Simulation summary

1. TiZrB2 (space group Amm2): rev-vdW-DF2 atomic volume 12.0 Å^3/atom
2. Ca2Cu2SbAs (space group Imma): r2SCAN atomic volume 21.2 Å^3/atom
3. Sr2IrRhN2 (space group Pmmm): LDA atomic volume 17.7 Å^3/atom
4. Cu4Si (space group I-42m): PBEsol atomic volume 12.9 Å^3/atom
5. Be2CdSe3 (space group #9): HISS atomic volume 20.2 Å^3/atom
6. ordered Cd0.4Zn0.6Te (space group #160): Stillinger-Weber (force field) atomic volume 30.5 Å^3/atom
7. RbPtO6I (space group #149): PBEsol atomic volume 16.5 Å^3/atom
8. Sr2Cu2Ga (space group #71): r2SCAN atomic volume 24.2 Å^3/atom
9. Rh5Ag (space group #123), P = 4 GPa: HSE06 atomic volume 13.9 Å^3/atom
10. Hf2Ru (space group #139): PET-OMAD-S (machine-learned potential) atomic volume 18.1 Å^3/atom
11. B2 NiAl (space group #221): HSE03 atomic volume 11.8 Å^3/atom; vs measured: volume 11.96 Å³/atom (diffraction)
12. ordered Cd0.25Zn0.75S (space group #38), (001) in-plane biaxial strain of -1.6%: Stillinger-Weber (force field) atomic volume 20.8 Å^3/atom